[PBE] orthorhombic Ba2SrHfTi2O9 (Cmmm, No. 65), (001) biaxial strain, ε_∥ = +2%, ε_⊥ = 0: computed E_g = 2.02 eV
[HSEsol] tetragonal Sr2ZrTiO6 (I4/m, No. 87): computed E_g = 4.21 eV
[PBE0@PBE] cubic SnSi3C4 (P-43m, No. 215), uniaxial [111] strain of +1%, laterally clamped (remark: doubtful: the k-points may have missed a band edge, or a crossing of bands): computed E_g = 3.11 eV
[PBEsol] rhombohedral Hf5CN4 (R-3m, No. 166), (0001) biaxial strain, ε = +2%: computed E_g = 0.00 eV
[HSE06@PBE] tetragonal Mg2PbSiP4 (I-4, No. 82), at 10 gigapascals: computed E_g = 1.67 eV
[LDA] orthorhombic MoNbAg2Al4 (Pmm2, No. 25), (100) biaxial strain, ε = -2.4%: computed E_g = 0.00 eV
[GFN1-xTB (tight binding)] tetragonal ZrSi5N8 (I-4, No. 82), (001) biaxial strain, ε = +0.75%: computed E_g = 1.85 eV
[PBE0@PBE] cubic MgCaAl4O8 (F-43m, No. 216): computed E_g = 7.00 eV
[PBEsol+D3(BJ)] InGa2AlS6 (Cm): computed E_g = 0.90 eV
[HSE06@PBE] tetragonal SnSiC2 (P-4m2, No. 115), (100) biaxial strain, ε_∥ = +1%, ε_⊥ = 0: computed E_g = 1.82 eV
[PBE] cubic SrTiO3, at 7.5 gigapascals: computed E_g = 1.88 eV; vs observed: SrTiO3 (Pm-3m) at ambient pressure: band gap 3.2 eV (298 K)
[PBE0@PBE] tetragonal CsRbBa2Cl6 (P4/mmm, No. 123): computed E_g = 6.62 eV
[PBE] rhombohedral CdInAlO4 (R3m, No. 160), uniaxial [0001] strain of +2%, laterally clamped: computed E_g = 0.81 eV
[AM05] cubic TlCaCl3 (Pm-3m, No. 221): computed E_g = 4.05 eV
[AM05] trigonal RuIr2 (P-3m1, No. 164): computed E_g = 0.00 eV
[PBE+D3(BJ)] Pt2S2SeTe (Cm), -2% uniaxial strain along [010]: computed E_g = 0.00 eV
[LDA] monoclinic PdN6H12O4 (C2/m, No. 12) (remark: doubtful: the gap is so narrow that the bands may be crossed or inverted): computed E_g = 0.14 eV
[PBE] trigonal HfZr2Se6 (P-3m1, No. 164): computed E_g = 0.00 eV
[PBEsol] fluorite-type CoSi2 (Fm-3m, No. 225), (001) biaxial strain, ε = -2%: computed E_g = 0.00 eV
[PBE] monoclinic Ag3Cu3Sn2 (Pm, No. 6), uniaxial [001] strain of +2%, laterally clamped: computed E_g = 0.00 eV
[PBE+D3(BJ)] hexagonal MoWS4 (P-6m2, No. 187), (0001) biaxial strain, ε_∥ = +2%, ε_⊥ = 0: computed E_g = 0.62 eV; vs observed: unstrained MoWS4 (alloy, P63/mmc): band gap 1.4 eV (photoluminescence at ambient conditions)
[PBE] tetragonal MnFePd (I4mm, No. 107): computed E_g = 0.00 eV
[HSE06] CdZnGe4O10 (Amm2): computed E_g = 2.67 eV
[AM05] L21 Co2MnGa, uniaxially strained by +1.5% along [110]: computed E_g = 0.00 eV; vs observed: unstrained Co2MnGa (L2_1 full Heusler, Fm-3m): band gap 0 eV (metallic, no gap)
[PBE+D3(BJ)] WS3 (P4/nmm), at 6 GPa: computed E_g = 0.00 eV
[PBEsol] gamma-HMnO2: computed E_g = 0.66 eV
[BLYP] IrPtGeSi (Pm), -1.5% biaxial strain in the (001) plane: computed E_g = 0.00 eV
[r2SCAN] spherocobaltite (CoCO3), uniaxially strained by -1.5% along [0001]: computed E_g = 1.52 eV
[PBE0] rhombohedral CsBiF6 (R-3, No. 148): computed E_g = 5.72 eV
[HSE06@PBE] half-Heusler LiMgP: computed E_g = 2.20 eV; vs observed: band gap 2.43 eV (optical)
[r2SCAN+rVV10] rhombohedral Ba3CaMg2B3O9F3 (R3, No. 146): computed E_g = 4.28 eV
[PW91] Hf3S4Se2, sheet: computed E_g = 0.80 eV